Bi₂Sb₆SeSTe₁₀ [#6] by PBE+D3(BJ) -> mass per unit volume 6.845 g/cm^3, nearest-neighbor distance averaged over all atoms 3.003 angstrom, a-axis length 7.356 angstrom, lattice constant b 4.247 angstrom, unit cell dimension c 19.84 angstrom, lattice angle β of the conventional cell 97.09 degrees
Sc<sub>3</sub>SbAs<sub>2</sub>Se<sub>3</sub>Te<sub>6</sub>, ultrathin sheet by PW91 (remark: doubtful: it includes the strain energy of another functional's geometry) -> alloy formation energy referenced to the corresponding ScSbSeTe<sub>2</sub> and ScAsSeTe<sub>2</sub> sheets -0.989 meV atom⁻¹
HfZrTi<sub>2</sub>O<sub>8</sub> [No. 119] by r²SCAN -> computed energy band gap 3.96 eV
PtPdGe2 [Pmn21], (100) surface, 3.7 Å film by r²SCAN -> average DOS within approximately ±0.4 eV of the Fermi level 0.356 states/eV per atom
WTaS4 [P-3m1], neutral Ta vacancy, 48-atom cell, from the pure elements by LDA (remark: doubtful: it includes the strain energy of another functional's geometry) -> defect formation enthalpy ΔH<sub>f</sub> 5.77 eV
Hf2N2Se [P-3m1], (10-11) surface, 11.2 Å film by vdW-DF -> workfunction 3.09 eV
ordered PbS<sub>0.5</sub>Se<sub>0.5</sub> [No. 123], (110)-oriented surface, 12.0 Å thick film by PBE (remark: doubtful: it includes the strain energy of another functional's geometry) -> E<sub>surf</sub> 0.14 J/m²
WTiC<sub>2</sub> [No. 187], neutral antisite titanium on the tungsten sublattice, vs. pure elements, 32 atoms/cell by r²SCAN (remark: doubtful) -> defect formation enthalpy ΔH<sub>f</sub> -1.49 eV
Pt<sub>3</sub>SSe<sub>5</sub> [No. 157] by PBE+D3(BJ) -> a-axis length 6.467 angstrom, unit cell dimension c 4.843 angstrom, mass per unit volume 9.580 g/cm^3, nearest-neighbor distance averaged over all atoms 2.476 angstrom, mean interlayer d-spacing 4.843 angstrom
germanium [No. 63] by PET-OMAD-S (machine-learned potential) -> average volume per atom 24.7 A^3/atom; vs measured: Ge (Fd-3m): volume 22.64 Å³/atom (298 K, diffraction)
CSi<sub>4</sub> [No. 12], phosphorus-for-silicon substitution (site 1 of 4), P doping level: 12.5% by PBE -> a-axis length 7.112 angstrom, lattice constant b 2.542 angstrom, unit cell dimension c 16.07 angstrom, average distance from the dopant atom to the nearest neighboring atom 1.825 angstrom, atomic volume change ΔΩ/Ω<sub>0</sub> 1.190 %
Sn<sub>2</sub>PtS<sub>3</sub>Se<sub>3</sub>, neutral selenium vacancy (site 1 of 3) in a sheet, supercell of 27 atoms by PBE (remark: doubtful) -> ionisation energy 5.23 eV
4H-silicon carbide [No. 186], gallium-for-silicon substitution (site 2 of 2), 1-in-16 replacement by PET-OMat-S (machine-learned potential) -> substitution energy 2.32 eV
tetragonal SrTiO3 [I4/mcm], (100) surface, 5.5 Å film by PBEsol -> ionisation energy 5.56 eV; vs measured: SrTiO3 (cubic perovskite, Pm-3m): ionisation energy 7.5 eV ((001) face, photoelectron spectroscopy)
bcc iron [No. 229], (111)-oriented surface, 4.0 Å thick film by PBE+rVV10L -> computed energy band gap 0.00 eV; vs measured: bulk Fe (Im-3m): band gap 0 eV (a metal, no gap)
Sn3GeS6Se2 [C2/m] by LDA -> G<sub>VRH</sub> 28.41 GPa, polycrystalline Young's modulus (Hill) 70.67 GPa, mixing enthalpy with respect to R-3m Sn<sub>2</sub>S<sub>3</sub>Se and R-3m Ge<sub>2</sub>S<sub>3</sub>Se 8.590 meV atom⁻¹, ν<sub>VRH</sub> 0.244, longitudinal sound speed in the polycrystalline material 4.162 km s⁻¹, transverse acoustic velocity v<sub>T</sub> in polycrystalline form 2.423 km s⁻¹